Simulation summary

| Crystal | Symmetry | Case | Theory | Remark | Result | measured |
|---|---|---|---|---|---|---|
| rhombohedral Sb | R-3m | +0.5% uniaxial strain along [11-20] | MS2 | - | average volume per atom 29 A^3/atom | unstrained Sb (R-3m): volume = 29.96 Å³/atom (4 K, diffraction) |
| wurtzite zinc sulfide | - | - | PBE0@PBE | - | computed band gap 4.2 eV | band gap = 3.91 eV (2H, 2 K, gap at Gamma) |
| HfTaCN | Pmm2 | - | GGA-PBEsol | - | average volume per atom 12 A^3/atom | - |
| PbCdNa2 | F-43m, #216 | - | GGA-PBEsol | doubtful | ⟨v_F⟩ 7.448 10⁵ m/s | - |